Calculated properties

DD-RSH-CAM predicts that Y substituting for In (site 2 of 2) in bixbyite indium(III) oxide (1 in 16) has a calculated widest band gap in the vicinity of the Fermi level of 3.851 eV and a calculated electronic gap between occupied and empty levels of 3.851 eV. In experiments on undoped In2O3 (cubic bixbyite, Ia-3), the band gap is 2.9 eV.
M08-HX predicts that a neutral Se vacancy (site 5 of 5) in Nb2Se9 (space group C2/c) (44-atom cell) has a calculated widest band gap in the vicinity of the Fermi level of 3.769 eV and a calculated electronic gap between occupied and empty levels of 3.769 eV.
HSE06 gives RhSi3As2 (space group P1, no. 1) (remark: doubtful) a calculated widest band gap in the vicinity of the Fermi level of 0.999 eV and a calculated electronic gap between occupied and empty levels of 0.999 eV.
HISS predicts that 8H-zinc sulphide has a calculated widest band gap in the vicinity of the Fermi level of 3.948 eV and a calculated electronic gap between occupied and empty levels of 3.948 eV. Measurements on it find a band gap of 3.83 eV (8H).
HISS predicts that Lu substituting for Y in Y2ScAlO6 (space group P21/c) (1 in 8) has a calculated widest band gap in the vicinity of the Fermi level of 7.289 eV and a calculated electronic gap between occupied and empty levels of 7.289 eV.
PBEsol gives Ag substituting for Zn in ZnSr2TeO6 (space group C2/m, no. 12) (1 in 4) a calculated widest band gap in the vicinity of the Fermi level of 0.676 eV and a calculated electronic gap between occupied and empty levels of 0.141 eV. Experiment gives undoped ZnSr2TeO6 (C2/m) a band gap of 4.14 eV (powder, 298 K, diffuse reflectance).
GW (G₀W₀@r2SCAN) gives AgLaSeTe (space group R-3m, no. 166) a calculated widest band gap in the vicinity of the Fermi level of 2.148 eV and a calculated electronic gap between occupied and empty levels of 2.148 eV.
N12-SX predicts that Hf substituting for Ti in Ag4TiSe4 (space group I-42m) (1 in 4) has a calculated widest band gap in the vicinity of the Fermi level of 1.818 eV and a calculated electronic gap between occupied and empty levels of 1.818 eV.
HSE12 predicts that the neutral Se vacancy (site 2 of 4) in Zn5Hg2Se7 (space group Imm2, no. 44) (28-atom cell) has a calculated widest band gap in the vicinity of the Fermi level of 1.840 eV and a calculated electronic gap between occupied and empty levels of 1.840 eV.
HSE06 gives S substituting for O (site 5 of 5) in SiO2 (space group Cmc21) (6.25% S) a calculated widest band gap in the vicinity of the Fermi level of 6.099 eV and a calculated electronic gap between occupied and empty levels of 6.099 eV. As measured, undoped SiO2 (phase not stated) has a band gap of 9.0 eV (indirect).
PBEsol gives Pb substituting for Ag (4-fold site) in silver orthophosphate (space group P-1, no. 2) (1 in 12) a calculated widest band gap in the vicinity of the Fermi level of 0.227 eV and a calculated electronic gap between occupied and empty levels of 0.000 eV.
HSE06 gives the neutral B vacancy (next to 4 P) in AlB3P3As (space group Pm, no. 6) (32-atom cell) a calculated widest band gap in the vicinity of the Fermi level of 0.785 eV and a calculated electronic gap between occupied and empty levels of 0.000 eV.